Compound; Symmetry; Case; Theory; Remark; Result; experiment
ScAl2BN4; P3m1; -; revTPSS; -; hole effective mass (harmonic mean over directions) 1.015 mₑ; -
Mg3Zn2CdO6; P31m; -; DFT-PBEsol; -; "GH 37.27 GPa; Young's modulus (Voigt–Reuss–Hill average) 101.8 GPa; stiffness matrix element C11 180.6 GPa; stiffness matrix element C12 107.1 GPa; stiffness matrix element C13 98.25 GPa"; -
rutile TiO2; P4_2/mnm; -; r²SCAN+rVV10; -; computed Eg (direct) 2.250 eV; smallest direct gap = 3.2 eV (rutile)
ordered AlAs0.5Sb0.5; P3m1; -; DFT-PBEsol; -; bulk modulus K 61 GPa; -
NbHfS4; P2/m; external pressure of 1 GPa; DFT (LDA); -; computed VBM–CBM gap 0.00 eV; -
HgBe3S4; Cm; -; HSE06@PBE; -; computed VBM–CBM gap 2.89 eV; -
Ru2GaP; P21; -; MACE-MPA-0 (machine-learned potential); without LO-TO splitting; highest-frequency Γ mode without LO–TO splitting 373 1/cm; -
ZrSiTe; P4/nmm; -0.5% biaxial strain parallel to (100); DFT-HSE06; -; computed VBM–CBM gap 0.00 eV; -
WPt2Te6; C2/m; -; SevenNet-l3i5 (machine-learned potential); -; formation energy from the elements -0.24 eV/atom; -
Zn3S2Te; I-4m2; -; SevenNet-0 (machine-learned potential); -; volume per atom 23.1 Å^3/atom; -
SiC; P6_3/mmc; uniaxial [11-20] strain of -1%; non-SCC DFTB (tight binding); without LO-TO splitting; highest-frequency Γ mode without LO–TO splitting 1037 1/cm; unstrained SiC (3C (zinc blende), F-43m): highest zone-centre phonon = 797.5 cm⁻¹ (292 K, FTIR reflectance)
Sr2TiSnO6; I4/m; uniaxial [001] strain of +1.6%; rigid-ion Morse (force field); doubtful; "strain energy per atom 1.880 meV atom⁻¹; uniaxial stress (tension positive) 2.861 GPa"; -
alpha-cristobalite-like CO2; -; -2.4% biaxial strain parallel to (001); DFT-r2SCAN; -; computed VBM–CBM gap 7.42 eV; -
Ta2NbCo9; P4/mmm; at 10 GPa; DFT-r2SCAN; -; DOS within ~0.4 eV of EF 0.919 states/eV per atom; -
CrSi; P213; +2% biaxial strain in the (001) plane; PET-OMAD-S (machine-learned potential); -; volume per atom 12.0 Å^3/atom; unstrained CrSi (P213): volume = 12.33 Å³/atom (diffraction)
MgS; P6_3mc; external pressure of 4.5 GPa; HSE06@PBE; -; computed Eg (direct) 4.857 eV; -
CaTi2SnO6; P4/mmm; -; MACE-MPA-0 (machine-learned potential); -; "GH 92.79 GPa; Young's modulus (Voigt–Reuss–Hill average) 238.3 GPa; stiffness matrix element C11 318.8 GPa; stiffness matrix element C12 113.7 GPa; stiffness matrix element C13 114.8 GPa; stiffness matrix element C33 333.3 GPa"; -
ordered ZnS0.5Se0.5; P3m1; uniaxial [0001] strain of +1%; HSE06@PBE; -; computed VBM–CBM gap 2.43 eV; -
Ni3Ag3Sn2; Amm2; -; DFT-PBEsol; -; "density 10.01 g/cm³; average nearest-neighbor distance 2.659 Å; lattice parameter a 4.448 Å; b lattice parameter 5.621 Å; unit-cell parameter c 9.782 Å; mean Ag-site bond distance (CN = 12) 2.800 Å"; -
PtSn4; Ccce; +1.5% biaxial strain parallel to (001); DFT-PBE; -; DOS within ~0.2 eV of EF 0.344 states/eV per atom; -
CeMg; Pm-3m; uniaxial [001] strain of +1.6%; DFT-PBEsol; -; volume per atom 26.6 Å^3/atom; unstrained CeMg (Pm-3m): volume = 29.61 Å³/atom (diffraction)
4H-ZnS; -; -; PET-OMat-S (machine-learned potential); -; volume per atom 20.2 Å^3/atom; volume = 19.81 Å³/atom (4-layer polytype, diffraction)
WMoSeTe3; P3m1; -0.75% biaxial strain in the (0001) plane; HSE06@PBE; -; computed VBM–CBM gap 1.08 eV; -
PdNi3Sn2Si2; Pm; -0.5% biaxial strain parallel to (001); DFT-PBEsol; -; "DOS within ~0.2 eV of EF 0.439 states/eV per atom; strain energy per atom 0.406 meV atom⁻¹; ⟨σ∥⟩ (tension positive) -0.779 GPa"; -
SbVTe4; P-6m2; -; PBE+D3(BJ); -; volume per atom 26.7 Å^3/atom; -
YGaAl2N4; Pmm2; -; DFT-PBEsol; -; "density 5.404 g/cm³; average nearest-neighbor distance 2.045 Å; lattice parameter a 3.052 Å; b lattice parameter 4.354 Å; unit-cell parameter c 6.212 Å; mean Ga-site bond distance (CN = 6) 2.250 Å"; -
ZrTiO4; Pc; -0.75% uniaxial strain along [100]; DFT-PBE; -; computed VBM–CBM gap 2.89 eV; unstrained ZrTiO4 (alloy, Pbcn): band gap = 3.65 eV (diffuse reflectance at room temperature)
As2Se3; -; two-dimensional (2D) nanosheet, uniaxial ε = +2.4% along the shortest lattice translation; HSE06+D3(BJ); -; computed Eg (direct) 1.248 eV; -
TiSeTe; -; sheet, on the lattice of HfSeTe; revPBE; doubtful; IP 4.70 eV; -
LiMnNiF6; C2/c; -; PBE+U; -; "lattice parameter a 4.998 Å; b lattice parameter 8.747 Å; unit-cell parameter c 9.027 Å; β (conventional cell) 91.30 deg"; -
SnSi5C6; R3; -; PET-OMat-S (machine-learned potential); -; bulk modulus K 190 GPa; -
W2CuAl5; P4/mmm; +1.6% biaxial strain parallel to (110); DFT-PBEsol; -; computed VBM–CBM gap 0.00 eV; -